Calculated properties

- copper niobium bismuth oxide (Cu₂NbBiO₆) (R3̄, No. 148): PBEsol density of states within about 0.2 eV of the Fermi level 0.665 states/eV per atom, spin polarisation near the Fermi level -81.13 %, largest spin moment on one atom 0.516 μB
- ruthenium platinum indium antimonide (RuPtInSb) (Cm, No. 8): SevenNet-l3i5 (machine-learned potential) bulk modulus 128 GPa
- sodium manganese dioxide (P1̄, No. 2), [001] axis strained by +1%, remaining dimensions unchanged: PBE largest spin moment on one atom 3.069 μB, energy relative to the unstrained cell 0.605 meV/atom, uniaxial stress, positive in tension 1.674 GPa; vs experimental value: unstrained NaMnO2 (P-1): ordered moment 2.92 μB (for Mn, neutron powder diffraction)
- tungsten bismuth iodide (WBiI) (P6̄m2, No. 187), 4 GPa: rev-vdW-DF2 lattice constant a 3.342 Å, lattice constant c 14.76 Å, density 12.09 g/cm³, mean distance to the nearest neighbour 2.844 Å, shortest distance from W to its first shell of neighbours 2.808 Å, longest distance from W to its first shell of neighbours 2.879 Å
- magnesium cadmium telluride (MgCd₂Te₃) (Imm2, No. 44): PBEsol (remark: without LO-TO splitting) highest zone-center phonon frequency 249 cm-1
- BaSrNbTiO₆ (P4mm, No. 99), -2.4% biaxial strain parallel to (001): SevenNet-0 (machine-learned potential) volume 13.0 Å³/atom
- Ge₂Bi₂STe₄ (Cm, No. 8): r2SCAN calculated band gap 0.58 eV
- HfZrNb2O8 (Amm2), -2% biaxial strain in the (001) plane: PBEsol calculated band gap 0.00 eV